Computed values

r²SCAN+D3(BJ) run on CdH₂O₂ (space group P-3m1), biaxial ε_∥ = +1%, (0001) plane finished: a = 3.547 Å, c-axis lattice parameter = 4.524 Å, theoretical density = 4.933 g/cm^3, average distance from each atom to its closest neighbor = 1.238 Å, d_min(H–first shell) = 0.968 Å, longest H–neighbour distance in the first coordination sphere = 0.968 Å; vs experimental value: unstrained CdH2O2 (CdI2 type, P-3m1): a = 3.48, c = 4.67 Å; unstrained CdH2O2 (hexagonal, P-3m1): density = 4.79 g/cm³
GGA-PBEsol run on PbPdCo2O4 (space group P2/m), +0.75% uniaxial strain along [010] (remark: doubtful) finished: DOS near E_F (about ±0.2 eV) = 0.309 states/eV per atom
revPBE+D3(BJ) run on AgBr₃K (space group R3c) (remark: doubtful: it includes the strain energy of another functional's geometry) finished: formation energy from the elements = -1.1 eV/atom
r²SCAN run on Mn₂PbSeTe₂ (space group Imm2) finished: CBM effective mass = 1.15 m_e
GGA-PBE run on A-type O₃Sc₂ finished: volume per atom = 11 Å³ per atom; vs experimental value: O3Sc2 (Ia-3): volume = 11.89 Å³/atom (296 K, diffraction)
PBEsol+U run on BiKO₆Ti₂ (space group C2/m) finished: calculated E_g (direct) = 2.843 eV; vs experimental value: K0.5Bi0.5TiO3 (alloy, P4mm): optical gap = 3.01 eV (ceramic, direct-gap Tauc plot, UV-visible Tauc plot)
LDA run on Hf₂O₁₂Si₂SnZr (space group C2), -3% uniaxial deformation along [010] finished: volume per atom = 20 Å³ per atom
AM05 run on wurtzite BN finished: calculated E_g (direct) = 8.269 eV; vs experimental value: BN (hexagonal (h-BN), P63/mmc): smallest direct gap = 6.45 eV (film, doped, 300 K, photocurrent excitation spectroscopy)
PBE+U run on γ-Ni₂O₄Si, NM calculation (remark: doubtful: it includes the strain energy of another functional's geometry) finished: energy with respect to the ferromagnetically initialized state = 2916 meV per Ni atom
rev-vdW-DF2 run on Bi₆Se₂Te₇ (space group C2/m) finished: CBM effective mass = 0.10 m_e
GFN1-xTB (tight binding) run on CSi₂ (space group I-4m2) finished: volume per atom = 14 Å³ per atom
rev-vdW-DF2 run on Ge₂SbScSe₅ (space group P3m1), +1.5% uniaxial deformation along [1-100] finished: E_strained − E_unstrained = 1.075 meV atom⁻¹, tension-positive uniaxial stress = 0.906 GPa